r²SCAN+D3(BJ)-ATM predicts that a two-dimensional crystal of 2H-VSe₂ (2 layers) has a largest atomic spin magnetic moment of 1.110 μB and an orbital magnetic moment of the most magnetic element of -0.010 μB.
TASK gives CuRaB₂O₅ (space group C2, #5) a largest atomic spin magnetic moment of 0.658 μB.
PBEsol gives a Ge substitutional on Ga (site 4 of 7) in AlGa₇P₂Sb₆ (space group Cm, #8) (1 in 21) a largest atomic spin magnetic moment of 0.109 μB.
BEEF-vdW predicts that NaFeGe2O6 (space group C2/c) (remark: not the ground state) has a largest atomic spin magnetic moment of 4.030 μB. Experiment gives it an ordered moment of 3.857 μB (for Fe, 1.5 K, neutron powder diffraction).
DSH gives Pb substituting for Sb (7-fold site) in Ba5Sb4 (space group P21/c) (1 in 16) (remark: doubtful: differences from other cells or methods may come from unequal k-meshes, smearings or other settings) a largest atomic spin magnetic moment of 0.213 μB.
r²SCAN predicts that a WZrMn₂O₈(100) slab (space group Cmmm, #65) (9.7 Å film) (remark: not the ground state) has a largest atomic spin magnetic moment of 4.180 μB.
HSE06 predicts that cubic perovskite BaRuO3 (space group Pm-3m) has a largest atomic spin magnetic moment of 1.493 μB.
r²SCAN gives a FeLiO₃(100) slab (space group Pnna, #52) (7.1 Å film) (remark: not the ground state) a largest atomic spin magnetic moment of 2.177 μB.
PBEsol+SOC predicts that ZnMnF₄ (space group P2₁/c, #14) (remark: not the ground state) has a largest atomic spin magnetic moment of 4.569 μB and a maximum absolute local orbital moment of 0.000 μB.
r²SCAN predicts that a Cr₂ReO₆(100) slab (space group P4₂/mnm, #136) (4.5 Å film) has a largest atomic spin magnetic moment of 2.446 μB.
r²SCAN+rVV10 gives a two-dimensional crystal of rhombohedral CrCl₃ (2 layers) a largest atomic spin magnetic moment of 2.955 μB.
HSE06 predicts that a two-dimensional crystal of AlCrSe₃ (space group Cmc2₁, #36) (2 layers) has a largest atomic spin magnetic moment of 3.177 μB.
PBEsol gives neutral antisite vanadium on the Bi sublattice (site 2 of 2) in V₂Bi₄O₁₁ (space group P1̄, #2) (34-atom cell) (remark: doubtful: two programs disagree under PBEsol) a largest atomic spin magnetic moment of 1.308 μB.
PBEsol gives a neutral Po vacancy in Ba₂PoMnO₆ (space group Fm3̄m, #225) (40-atom cell) (remark: not the ground state) a largest atomic spin magnetic moment of 2.449 μB.
PBEsol predicts that a NiRb₂Br₅(100) slab (space group I4mm, #107) (18.6 Å film) has a largest atomic spin magnetic moment of 0.656 μB.
v2-sregTM gives VHoO₄ (space group I4₁/amd, #141) a largest atomic spin magnetic moment of 3.915 μB.
r²SCAN gives Sn₂VTi₂S₁₀ (space group C2/m, #12) a largest atomic spin magnetic moment of 1.062 μB.
HSE06 predicts that Ta₂MnF₁₂ (space group P1̄, #2) has a largest atomic spin magnetic moment of 4.459 μB.
r²SCAN gives Mn₂Ca₂O₂SSe (space group P1, #1) a largest atomic spin magnetic moment of 3.953 μB.
HSE06 gives Ag₃Ni₄Co (space group Cmmm, #65) a largest atomic spin magnetic moment of 2.021 μB.
PBEsol predicts that a Mo substitutional on Cu in alpha-GaCuO₂ (14.3% Mo) (remark: doubtful: the result may have an error that comes from the set-up or the analysis) has a largest atomic spin magnetic moment of 2.217 μB.
r²SCAN gives Ru₂Y₅O₁₂ (space group C2/m, #12) a largest atomic spin magnetic moment of 1.520 μB.
PBEsol predicts that a HfBi₂FeO₆(010) slab (space group P2₁/c, #14) (9.0 Å film) has a largest atomic spin magnetic moment of 3.394 μB.
r²SCAN predicts that a sheet of Mg2VBr6 (space group C2/m) (2 layers) has a largest atomic spin magnetic moment of 2.664 μB.